CuAu-type GaInP2 was studied in DFT (PBE), where its lowest optical phonon at the zone centre (negative if imaginary) equals 79.85 cm⁻¹. AlGaO3 [Cm] (+4.5% [100] uniaxial strain, lateral dimensions fixed) was studied in DFT (PBE) (remark: doubtful), where its hole mass (harmonic mean over directions) equals 5.016 m_e. Within PBE0, Mg2SSe [R-3m] is found to have a calculated smallest direct gap of 4.467 eV. CdO3Sn [C2/m] was studied in rSCAN (remark: doubtful: it includes the strain energy of another functional's geometry), where its formation energy equals -1.59 eV per atom. GeMgSr [F-43m] (constrained to the CaMgGe lattice) was studied in DFT-LDA, where its bulk modulus equals 66 GPa. Within PET-OMAD-S (machine-learned potential), Al2AsInP2 [Imm2] is found to have a shear modulus (Hill average) of 34.00 GPa and a Young's modulus (Hill average) of 88.11 GPa. BaO6SnSrZr [P4/nmm] was studied in MACE-MPA-0 (machine-learned potential), where its formation energy equals -2.85 eV per atom. Within PET-OMAD-S (machine-learned potential), Hf2ZrCN2 [P3m1] is found to have a shear modulus (Hill average) of 154.4 GPa, a Young's modulus (Hill average) of 381.3 GPa, an elastic constant C11 of 437.9 GPa, an elastic constant C12 of 129.6 GPa, an elastic constant C13 of 155.1 GPa and an elastic constant C33 of 398.6 GPa. Ga3PSb2 [I4/mmm] was studied in DFT (PBE), where its volume equals 22.4 Å³ per atom. GeSi3 [Imm2] was studied in DFT-LDA, where its volume equals 20.3 Å³ per atom. NiRu [P4/mmm] was studied in DFT (PBE) (remark: without LO-TO splitting), where its highest zone-center phonon frequency equals 226 cm⁻¹. Within DFT (PBEsol), Al2AsIn2N3 [Cm] (uniaxially strained by -1.2% along [010]) is found to have a longest distance from Al to its first shell of neighbours of 2.022 Å and a mean transverse strain of 0.391 %. Within PET-OMat-S (machine-learned potential), C5N8Si [I-4] is found to have a bulk modulus of 174 GPa. Within r2SCAN+D3(BJ), CuBr2 [C2/m] (+1.6% biaxial strain in the (001) plane) is found to have a density of states within about 0.2 eV of the Fermi level of 0.704 states/eV per atom, a mean Fermi velocity of 3.327 10⁵ m/s, an energy relative to the unstrained cell of 2.362 meV/atom and a mean in-plane stress, positive in tension of 0.990 GPa. Experimentally, unstrained LiNbO2 (P63/mmc) has a volume of 9.66 Å³/atom (diffraction). LiNbO2 [P63/mmc] (+1% biaxial strain in the (11-20) plane) was studied in DFT (PBEsol), where its volume equals 9.6 Å³ per atom. As measured, CTa (Fm-3m) has a shear modulus of 221 GPa, a Young's modulus of 560 GPa, a C11 of 595 GPa (B1, single crystal, ultrasonics), a C12 of 150 GPa (B1, single crystal, neutron data) and a C44 of 190 GPa (B1, single crystal, neutron data). Within PET-MAD-S 1.6 (machine-learned potential), cubic CTa is found to have a shear modulus (Hill average) of 140.9 GPa, a Young's modulus (Hill average) of 357.1 GPa, an elastic constant C11 of 619.8 GPa, an elastic constant C12 of 73.62 GPa and an elastic constant C44 of 87.43 GPa.